Calculated properties

compound	symmetry	case	theory	remark	result	experimental value
hexagonal ZnTe	P6<sub>4</sub>22, No. 181	-	LDA	-	lowest zone-center optical phonon frequency (negative if imaginary) 33.54 cm⁻¹	-
rhombohedral Ag<sub>3</sub>BO<sub>3</sub>	R32, No. 155	-2.4% uniaxial deformation along [0001]	LDA	-	cell volume per atom 12.3 Å³ per atom	unstrained Ag3BO3 (R32): volume 13.59 Å³/atom (diffraction)
cubic AuAgZn<sub>2</sub>	Fm-3m, No. 225	(001) in-plane biaxial strain of +2.4%	BLYP	doubtful	elastic strain energy -2.827 meV per atom	-
W4Ta	R-3m	-	PBEsol	-	cell volume per atom 16.0 Å³ per atom	-
tetragonal LaIn<sub>2</sub>Sn	P4/mmm, No. 123	cell parameters taken from LaSnPb<sub>2</sub>	r2SCAN	-	bulk modulus K 39 GPa	-
Sb	Pm-3m	-	LDA	-	cell volume per atom 27.9 Å³ per atom	volume 31.55 Å³/atom (diffraction)
orthorhombic HfWO<sub>5</sub>	Pmn2<sub>1</sub>, No. 31	P = 16 GPa	PET-MAD-S 1.6 (machine-learned potential)	-	cell volume per atom 13.1 Å³ per atom	-
orthorhombic PtPdZn<sub>2</sub>	Pmmm, No. 47	(001) in-plane biaxial strain of -1%	PET-OMAD-S (machine-learned potential)	-	cell volume per atom 13.7 Å³ per atom	-